Calculated properties

* wurtzite CdS (space group P63mc): AM05 (remark: without LO-TO splitting) top zone-centre optical mode 291 cm⁻¹ [experimental value: CdS (F-43m): highest zone-centre phonon = 246 cm⁻¹ (film, 4.1 nm, 100 K, in situ resonant Raman)]
* CaGeO3 perovskite (space group Pnma): BEEF-vdW elastic stiffness coefficient c33 282 GPa, elastic stiffness coefficient c44 109 GPa, elastic stiffness coefficient c66 128 GPa
* Hf2SnC MAX phase: vdW-DF2 formation energy from the elements -0.5 eV atom⁻¹
* orthorhombic CsLu7Se11 (space group Cmce): r²SCAN+rVV10 average volume per atom 28 A^3/atom [experimental value: volume = 28.19 Å³/atom (293 K, diffraction)]